DFT results

crystal, symmetry, system, functional, mean atomic volume [A^3/atom], expt.
rhombohedral C7Si9, R3m, -, PET-OMAD-S (machine-learned potential), 11, -
rhombohedral ScCuS2, R-3m, -, N12, 21, ScCuS2 (P3m1): volume 18.40 Å³/atom (diffraction)
LaPt2Ag3, P6/mmm, -, DFT (PBEsol), 19, -
rock-salt ScN, Fm-3m, -3% biaxial strain in the (110) plane, HSE06 hybrid DFT, 11, unstrained ScN (Fm-3m): volume 10.94 Å³/atom (diffraction)